Simulation summary

Formula, Symmetry, Case, Theory, Remark, Theoretical band gap [eV], expt.
ordered Ge₀.₂₅Si₀.₇₅O₂, Pmmm, -, PBEsol, -, 3.89, -
PbGe, Cm, at the lattice parameters of SnGe, HSE06, -, 0.00, -
CdGaSbSe, R3m, -3% biaxial strain in the (0001) plane, HSE06, -, 0.80, -
Sr2RuH6, Fm-3m, +3% biaxial strain in the (001) plane, r²SCAN, -, 2.50, -
Nb₃CN₂, Cm, -, HSE06, -, 0.00, -
Hg3Zn2S5, Imm2, -, PBEsol, -, 0.23, -
Fe3Ni3Ga2, Fmmm, -, LDA, -, 0.00, -
tungstic oxide (WO₃), P4̄2₁m, -, B3LYP, -, 2.88, WO3 (phase not stated): band gap = 2.6 eV (direct)
tantalum diantimonide (TaSb₂), Immm, -, HSE06, -, 0.00, "TaSb2 (C2/m): band gap = 0 eV (a metal, no gap)"
CsCl-type potassium hydride, Pm3̄m, ε_biax = +1.2% in the (001) plane, r²SCAN, -, 2.76, -
ordered CdSnS₁.₅Se₀.₅, R3m, -, TPSSh, -, 0.44, -
ordered Si₀.₅Sn₀.₅, P6̄m2, "+2% biaxial strain in (0001), no Poisson relaxation", LDA, -, 0.00, -
AgCuGa₂O₄, P6̄m2, -, WC, -, 0.39, -
V₂MoO₈, Cmm2, -, HSE06, -, 2.19, -
Ir₄BiSb₃P₄, P1, -, HSE12, -, 1.20, -
HfZr3Cl8, R3m, -, DD-PBE0, -, 1.42, -
zinc hexafluorostannate (ZnSnF₆), R3̄, -, GW (G₀W₀@r2SCAN), -, 8.13, -
zinc-blende strontia, -, -, WC, -, 2.42, SrO (Fm-3m): band gap = 5.7 eV
BaSbO3, R-3, -0.75% biaxial strain in the (11-20) plane, r²SCAN, -, 1.05, "unstrained BaSbO3 (breathing-distorted cubic perovskite, Fm-3m): smallest direct gap = 2.54 eV (powder, 300 K, diffuse reflectance spectroscopy)"
BeZn₂O₃, Imm2, -, HSE06, -, 3.57, -
RbAuS2, Pmmm, -, HSE06, -, 1.41, -
Li₂GeSe₂Te, Imm2, ε_biax = +1.5% in the (001) plane, GLLB-SC, -, 1.91, -
Mg₇Se₂Te₅, R3m, -, HSE06, -, 2.71, -
Al4N3P, P3m1, -, LDA, -, 0.00, -
Mg₂Zn₃CdO₆, P1, -, r²SCAN, -, 1.67, -
Hf₂Ti₂In, Immm, -, HSE12, -, 0.00, -
Sc5AlN6, P2/m, -, LDA, doubtful: the gap is so narrow that the bands may be crossed or inverted, 0.03, -
Pt₃Ni₃Ge₂Si, P6̄2m, -, HISS+SOC, -, 0.00, -
Ni2In-type strontium difluoride, -, -, HSE06, -, 8.15, -
SnO, Pmn21, +2.25% shear strain between [100] and [010], HLE16, -, 2.22, unstrained SnO (P4/nmm): band gap = 0.7 eV
Pb₂HgO₂I₂, C2/m, -, LDA (VWN), -, 1.63, -
MgZn₅S₂Te₄, P3m1, -, HSE06, -, 1.42, -